MACE-MPA-0+D3(BJ) (machine-learned potential) run on LiBiZr2O6 (P4/mmm) finished: formation energy per atom = -2.6 eV atom⁻¹
B3LYP run on trigonal ZnGeN2 (P3m1, trigonal), [11-20] axis strained by +2.4%, remaining dimensions unchanged (remark: doubtful: the step to a band edge, which was taken from another method's bands, may not hold here) finished: computed band gap Eg = 0.5 eV; vs observed: unstrained ZnGeN2 (Pna21): band gap 3.2 eV
GGA-PBE run on monoclinic VNbO4 (P2_1, monoclinic), FM finished: mean atomic volume = 11 Å³ per atom
MACE-MPA-0 (machine-learned potential) run on tetragonal ordered InAs0.6Sb0.4 (I-4m2, tetragonal) finished: C44 = 27.03 GPa, VRH Poisson's ratio = 0.324, Vickers hardness predicted by an empirical model = 2.795 GPa, isotropic aggregate VP = 3.636 km s⁻¹, polycrystalline shear wave velocity = 1.856 km s⁻¹, θD from the mean sound velocity = 194.6 K
PBE+U run on tetragonal PbSrTi2O6 (P4/mmm, tetragonal) finished: computed band gap Eg = 2.2 eV; vs observed: Pb0.5Sr0.5TiO3 (alloy): optical gap 3.55 eV (film)
PBE0 run on tetragonal ordered Ga0.5Al0.5Sb (P-4m2, tetragonal) finished: computed band gap Eg = 1.7 eV
r²SCAN run on trigonal GaBN2 (P3m1, trigonal), (0001) biaxial strain, ε∥ = +1.6%, ε⊥ = 0 finished: mean NN distance = 1.679 Å, minimum first-shell distance around B = 1.505 Å, maximum first-shell B–neighbour separation r_max = 1.535 Å
MACE-MPA-0 (machine-learned potential) run on Sn3Si2Ge5 (R3m) finished: mean atomic volume = 26 Å³ per atom
revPBE run on Bi2Sc2SeS3Te2, sheet finished: electron affinity = 5.0 eV
PET-OMAD-S (machine-learned potential) run on tetragonal ordered Hf0.75Zr0.25O2 (P-4m2, tetragonal) finished: mean atomic volume = 11 Å³ per atom
rev-vdW-DF2 run on hexagonal NbReS2Te2 (P-6m2, hexagonal) finished: a = 3.408 Å, cell length c = 13.12 Å, density = 7.529 g/cm³, mean NN distance = 2.608 Å
r²SCAN run on cubic perovskite PbSnO3 (Pm-3m), at 5 GPa finished: mean atomic volume = 13 Å³ per atom; vs observed: PbSnO3 (Fd-3m) at ambient pressure: volume 15.39 Å³/atom (diffraction)
GGA-PBEsol run on tetragonal Cd3STe2 (I4/mmm, tetragonal) finished: density = 6.937 g/cm³, mean NN distance = 2.778 Å, a = 4.110 Å, cell length c = 17.70 Å, ⟨dNN⟩ (Cd site, 6-fold coordination) = 2.927 Å
r²SCAN run on rhombohedral Fe3TeO6 (R3, rhombohedral) finished: D(E) averaged from about 0.2 eV below to about 0.2 eV above EF = 0.454 states/eV per atom, electron spin polarization in an energy window around EF = -15.78 %, largest single-site spin moment (m_max) = 3.679 μ_B
GGA-PBEsol run on orthorhombic In2GaP3 (Imm2, orthorhombic) finished: hole effective mass (harmonic mean over directions) = 0.144 m0
HSEsol run on chalcopyrite ZnSnP2 finished: computed band gap Eg = 1.6 eV; vs observed: band gap 1.45 eV (chalcopyrite)
r²SCAN run on tetragonal ordered Hf0.5Zr0.5N (P4/mmm, tetragonal), uniaxial strain ∥ [100]: -1% finished: mean atomic volume = 12 Å³ per atom
PET-OMat-S (machine-learned potential) run on CaMoO3 (Cmcm) (remark: doubtful: it relaxed to a cell whose proportions differ from the given one's by over 8%) finished: mean atomic volume = 12 Å³ per atom; vs observed: CaMoO3 (Pnma): volume 11.84 Å³/atom (diffraction)
GGA-PBE run on monoclinic ordered Sc0.25Al0.75N (Pm, monoclinic) finished: formation energy per atom = -1.4 eV atom⁻¹
LDA run on rhombohedral TiVSi (R3m, rhombohedral), 12 GPa finished: D(E) averaged from about 0.4 eV below to about 0.4 eV above EF = 0.887 states/eV per atom
GGA-PBE run on rhombohedral LiAlO2 (R3m, rhombohedral) finished: computed min. direct gap = 5.404 eV
PBE+SOC run on trigonal ordered Ga0.5Al0.5N (P3m1, trigonal), [11-20] axis strained by -2.25%, remaining dimensions unchanged finished: computed min. direct gap = 3.190 eV
MACE-MPA-0 (machine-learned potential) run on rhombohedral Sn2PbSi (R3m, rhombohedral), uniaxial strain ∥ [0001]: -2% finished: strain energy = 1.884 meV atom⁻¹, uniaxial stress (tension positive) = -0.923 GPa
r²SCAN run on tetragonal Ag3In2Sn (P4/mmm, tetragonal), uniaxial strain ∥ [100]: +1.5% finished: cell length c = 12.87 Å, density = 8.869 g/cm³, mean NN distance = 3.049 Å, minimum first-shell distance around Ag = 3.039 Å, maximum first-shell Ag–neighbour separation r_max = 3.161 Å, strain averaged over the two transverse directions = -0.563 %
GGA-PBEsol run on orthorhombic HfZrCrN3 (Imm2, orthorhombic), 2 GPa (remark: doubtful) finished: maximum first-shell Cr–neighbour separation r_max = 1.766 Å, (V − V0)/V0 = -0.730 %
GGA-PBE run on trigonal In7AlN3Sb5 (P3m1, trigonal) finished: D(E) averaged from about 0.4 eV below to about 0.4 eV above EF = 0.215 states/eV per atom
SCAN run on InBSb2 (P-4m2) finished: computed band gap Eg = 0.0 eV
PW91 run on CaF2-type CoSi2 (remark: without LO-TO splitting) finished: highest phonon wavenumber at q = 0 (without LO–TO splitting) = 326 1/cm
GGA-PBE run on antiperovskite Sc3InN (Pm-3m) finished: D(E) averaged from about 0.2 eV below to about 0.2 eV above EF = 0.492 states/eV per atom, isotropically averaged Drude plasma energy = 2.870 eV, (ρλ)_avg over directions = 20.27 10⁻¹⁶ Ω m²
GGA-PBEsol run on Pt2PdNiGe4 (Pm), -1.5% uniaxial strain along [001] finished: a = 5.641 Å, b = 3.641 Å, cell length c = 5.959 Å, density = 11.47 g/cm³, mean NN distance = 2.441 Å, minimum first-shell distance around Ge = 2.402 Å
GFN1-xTB (tight binding) run on rhombohedral ordered AlP0.5As0.5 (R3m, rhombohedral), biaxially strained by -2.4% in the (0001) plane finished: strain energy = 12.03 meV atom⁻¹, average in-plane normal stress (+ tensile, − compressive) = -3.890 GPa
GGA-PBEsol run on orthorhombic Ga2AlAs3 (Imm2, orthorhombic), (001) biaxial strain, ε∥ = +4.5%, ε⊥ = 0 finished: mean NN distance = 2.534 Å, minimum first-shell distance around Al = 2.532 Å, maximum first-shell Al–neighbour separation r_max = 2.534 Å